Task: estimate the DFT-LDA result for NaC (010) in Immm (16.2 Å film).
Answer: calculated electronic band gap 3.16 eV

Q: What does HSE06 hybrid DFT give for AlTaN₂ (112̄0) in P3m1 (9.3 Å film) (remark: doubtful)?
A: The calculated electronic band gap is 0.54 eV.

Task: estimate the r2SCAN+rVV10+SOC result for AgZr₄Hf in P4/mmm.
Answer: electronic density of states near the Fermi level (within about 0.4 eV) 1.039 states/eV per atom

Q: What does r2SCAN meta-GGA give for Ga₂AuCuSc₂ in Pmc2₁?
A: The electronic density of states near the Fermi level (within about 0.4 eV) is 0.465 states/eV per atom and the mixing enthalpy with respect to Pnma ScCuGa and Pnma ScAuGa is 2.68 meV/atom.

Q: What does HSEsol give for MnB2 in P6/mmm?
A: The maximum local spin moment is 3.255 Bohr magnetons.
When it is measured, the ordered moment is 2.6 μB (powder, for Mn, neutron diffraction).

Task: estimate the LAK result for AlGa₆InP₈ in P1.
Answer: calculated maximum bandgap in the neighbourhood of the Fermi energy 1.282 eV and calculated ε(lowest unoccupied) − ε(highest occupied) 1.282 eV

Task: estimate the PBEsol+DMFT result for BaMnAs2O8 in C2/m (remark: not the ground state).
Answer: largest paramagnetic-state d-shell local moment at long times 2.942 Bohr magnetons and maximum equal-time d-shell moment 3.137 Bohr magnetons

Q: What does GAM give for AgIn2AsSe2 in I-4m2?
A: The stiffness matrix element C44 is 18.89 GPa, the Poisson's ratio (Hill) is 0.308, the longitudinal acoustic velocity (polycrystalline average) is 3.361 km/s, the transverse elastic wave velocity in the polycrystal is 1.770 km/s and the Debye temperature from elastic constants is 187.6 K.

Q: What does HSE06 hybrid DFT give for Cs2GeSe3 in C2/m?
A: The calculated maximum bandgap in the neighbourhood of the Fermi energy is 2.689 eV and the calculated ε(lowest unoccupied) − ε(highest occupied) is 2.689 eV.

Task: estimate the PET-OMAD-S (machine-learned potential) result for YCaCuNa₂S₄ in P4̄2m.
Answer: formation energy from the elements -1.21 eV/atom

Q: What does WC give for Se (111) in Pm3̄m (12.9 Å film) (remark: doubtful)?
A: The electronic density of states near the Fermi level (within about 0.2 eV) is 0.431 states/eV per atom.

Task: estimate the r2SCAN meta-GGA result for the (001) surface of Fe2Ir in Cmcm (10.1 Å film) (remark: not the ground state).
Answer: magnetic moment per atom 2.05 μB/atom

Task: estimate the r2SCAN+SOC result for a substitutional Se impurity at the P site in GaIn₃PSb₃ in R3m (1 in 4).
Answer: electronic density of states near the Fermi level (within about 0.4 eV) 0.123 states/eV per atom

Task: estimate the r2SCAN meta-GGA result for a substitutional P impurity at the N site (site 3 of 3) in Ta₅HfN₆ in P3̄m1 (1 in 24).
Answer: substitution energy E_sub 2.30 eV

Q: What does BLYP give for a substitutional Sn impurity at the P site in chalcopyrite MgGeP₂ (1 in 16) (remark: doubtful: it includes the strain energy of another functional's geometry)?
A: The substitution energy E_sub is 1.89 eV.

Task: estimate the PBEsol0 result for K₂GeSe₃ in P1̄.
Answer: calculated maximum bandgap in the neighbourhood of the Fermi energy 3.397 eV and calculated ε(lowest unoccupied) − ε(highest occupied) 3.397 eV